Calculated properties

Compound  Symmetry  System  Method  Remark  Result  expt.
Fe12Co3Ni  Pm-3m  -  DFT-r2SCAN  -  a-axis lattice constant 5.683 Å; density 8.193 g/cc; nearest-neighbor distance averaged over all atoms 2.455 Å  -
monoclinic Ba4SnGeBi4  #8  +1.2% (010) biaxial strain  DFT-r2SCAN  -  a-axis lattice constant 13.36 Å; cell length b 4.683 Å; lattice parameter c 13.60 Å; density 6.649 g/cc; nearest-neighbor distance averaged over all atoms 3.133 Å; minimum first-shell coordination distance d_min of Bi 2.819 Å  -
Cr3Au5  Cmmm  -  DFT-r2SCAN  not the ground state  a-axis lattice constant 7.452 Å; cell length b 8.485 Å; lattice parameter c 4.329 Å; density 13.84 g/cc; nearest-neighbor distance averaged over all atoms 2.788 Å  -
tetragonal ZnNi3La2Sb4  #115  uniaxial strain ∥ [110]: -1%  DFT-PBEsol  -  a-axis lattice constant 4.488 Å; lattice parameter c 10.08 Å; density 8.230 g/cc; nearest-neighbor distance averaged over all atoms 2.697 Å; minimum first-shell coordination distance d_min of Sb 2.480 Å; maximum distance from Sb to its first-shell neighbors 2.629 Å  -
triclinic CdCu2GeSeS3  #1  -  DFT-r2SCAN  -  a-axis lattice constant 5.463 Å; cell length b 5.486 Å; lattice parameter c 6.705 Å; density 4.898 g/cc; nearest-neighbor distance averaged over all atoms 2.322 Å  -
orthorhombic Fe2V3Nb3  #69  ordering with Fmmm symmetry, 75% of pairs unlike  DFT-r2SCAN  -  a-axis lattice constant 6.119 Å; cell length b 8.497 Å; lattice parameter c 8.710 Å; density 7.968 g/cc; nearest-neighbor distance averaged over all atoms 2.618 Å  -
HfPd2In  P4/mmm  +0.8% biaxial strain in the (001) plane  DFT-r2SCAN  -  a-axis lattice constant 3.393 Å; lattice parameter c 6.331 Å; density 11.53 g/cc; nearest-neighbor distance averaged over all atoms 2.840 Å; minimum first-shell coordination distance d_min of Pd 2.803 Å; maximum distance from Pd to its first-shell neighbors 2.950 Å  -
CsRbH2  P4/mmm  -1.2% biaxial strain in the (110) plane  DFT-PBEsol  -  a-axis lattice constant 3.621 Å; lattice parameter c 7.187 Å; density 3.885 g/cc; nearest-neighbor distance averaged over all atoms 3.090 Å; minimum first-shell coordination distance d_min of Cs 3.148 Å; maximum distance from Cs to its first-shell neighbors 3.186 Å  -
rhombohedral InAu2RhLa4  #166  at a pressure of 4.5 GPa  DFT-r2SCAN  -  a-axis lattice constant 5.249 Å; lattice parameter c 25.32 Å; density 9.627 g/cc; nearest-neighbor distance averaged over all atoms 3.026 Å; minimum first-shell coordination distance d_min of La 2.829 Å; maximum distance from La to its first-shell neighbors 3.628 Å  -
rambergite (manganese sulfide)  -  at a pressure of 3 GPa  DFT-PBEsol  not the ground state  a-axis lattice constant 3.840 Å; lattice parameter c 6.222 Å; density 3.637 g/cc; nearest-neighbor distance averaged over all atoms 2.343 Å; minimum first-shell coordination distance d_min of Mn 2.343 Å; maximum distance from Mn to its first-shell neighbors 2.352 Å  MnS (wurtzite, P63mc) at ambient pressure: density = 3.248 g/cm³; MnS (γ, zincite type, P63mc) at ambient pressure: a = 3.976, c = 6.432 Å
orthorhombic NiCoB  #39  -  DFT-PBEsol  -  a-axis lattice constant 6.962 Å; cell length b 4.149 Å; lattice parameter c 6.973 Å; density 8.471 g/cc; nearest-neighbor distance averaged over all atoms 2.094 Å; minimum first-shell coordination distance d_min of B 2.074 Å  -
orthorhombic Co5Ta3  #65  at a pressure of 4 GPa  DFT-r2SCAN  -  a-axis lattice constant 6.812 Å; cell length b 7.751 Å; lattice parameter c 3.853 Å; density 13.67 g/cc; nearest-neighbor distance averaged over all atoms 2.502 Å; minimum first-shell coordination distance d_min of Ta 2.456 Å  -
tetragonal CHN  -  at a pressure of 0.5 GPa  HSE06+D3  doubtful: two programs disagree under rVV10  a-axis lattice constant 4.285 Å  CHN (phase I (tetragonal, high-temperature), I4mm) at ambient pressure: a = 4.63, c = 4.34 Å (diffraction)
TlSe-type In0.5Ga0.5Se  -  at a pressure of 1 GPa  DFT-r2SCAN  -  a-axis lattice constant 8.017 Å; lattice parameter c 6.290 Å; density 5.627 g/cc; nearest-neighbor distance averaged over all atoms 2.606 Å; minimum first-shell coordination distance d_min of Se 2.427 Å; maximum distance from Se to its first-shell neighbors 2.427 Å  In0.5Ga0.5Se (I4/mcm) at ambient pressure: a = 8.051, c = 6.317 Å (X-ray diffraction)
AuAlSe2  R-3m  -  DFT-r2SCAN  -  a-axis lattice constant 3.752 Å; lattice parameter c 22.54 Å; density 6.921 g/cc; nearest-neighbor distance averaged over all atoms 2.448 Å  -
orthorhombic ordered Mg0.4Zn0.6S  #44  uniaxial strain ∥ [010]: +1%  DFT-HSE06  -  a-axis lattice constant 3.895 Å; cell length b 19.75 Å; lattice parameter c 5.473 Å; density 3.195 g/cc; nearest-neighbor distance averaged over all atoms 2.372 Å; minimum first-shell coordination distance d_min of S 2.356 Å  -
monoclinic SrN6  #11  uniaxial strain ∥ [100]: +1%  DFT-r2SCAN  -  a-axis lattice constant 5.357 Å; cell length b 4.024 Å; lattice parameter c 9.431 Å; density 2.838 g/cc; nearest-neighbor distance averaged over all atoms 1.394 Å; minimum first-shell coordination distance d_min of Sr 2.702 Å  unstrained SrN6 (Fddd): density = 2.73 g/cm³
Y4Co3Zn  Pmm2  -0.5% biaxial strain in the (010) plane  DFT-PBEsol  -  a-axis lattice constant 3.944 Å; cell length b 3.994 Å; lattice parameter c 10.21 Å; density 6.175 g/cc; nearest-neighbor distance averaged over all atoms 2.594 Å; minimum first-shell coordination distance d_min of Y 2.755 Å  -
C4HN5  P21/c  +2.4% biaxial strain in the (010) plane  r2SCAN+D3(BJ)  -  a-axis lattice constant 6.124 Å; cell length b 10.64 Å; lattice parameter c 7.694 Å; density 1.582 g/cc; nearest-neighbor distance averaged over all atoms 1.196 Å; minimum first-shell coordination distance d_min of N 1.022 Å  C4HN5 (P21/c): a = 6.016, b = 11.217, c = 7.562 Å (single crystal, 200 K, single-crystal X-ray diffraction, on the paper's own axes)
orthorhombic niobium  #66  -  DFT-r2SCAN  -  a-axis lattice constant 2.953 Å; cell length b 5.168 Å; lattice parameter c 14.55 Å; density 8.338 g/cc; nearest-neighbor distance averaged over all atoms 2.828 Å  Nb (bc cubic, Im-3m): density = 8.57 g/cm³ (293 K)
orthorhombic ordered Ga0.25Al0.75P  #25  -  DFT-PBEsol  -  a-axis lattice constant 3.866 Å; cell length b 7.732 Å; lattice parameter c 5.456 Å; density 2.796 g/cc; nearest-neighbor distance averaged over all atoms 2.364 Å; minimum first-shell coordination distance d_min of Ga 2.362 Å  -
orthorhombic Al2GaInCu4S8  #38  uniaxial strain ∥ [100]: +2%  DFT-r2SCAN  -  a-axis lattice constant 7.689 Å; cell length b 7.532 Å; lattice parameter c 10.60 Å; density 4.053 g/cc; nearest-neighbor distance averaged over all atoms 2.294 Å; minimum first-shell coordination distance d_min of In 2.470 Å  -
trigonal BiIn5Ag2Ni2  #156  at a pressure of 0.5 GPa  DFT-r2SCAN  -  a-axis lattice constant 4.537 Å; lattice parameter c 11.80 Å; density 8.811 g/cc; nearest-neighbor distance averaged over all atoms 2.762 Å; minimum first-shell coordination distance d_min of In 2.634 Å; maximum distance from In to its first-shell neighbors 3.479 Å  -
orthorhombic ordered Ga0.25Al0.75N  #44  -  DFT-r2SCAN  -  a-axis lattice constant 3.299 Å; cell length b 8.532 Å; lattice parameter c 5.715 Å; density 4.268 g/cc; nearest-neighbor distance averaged over all atoms 1.900 Å  -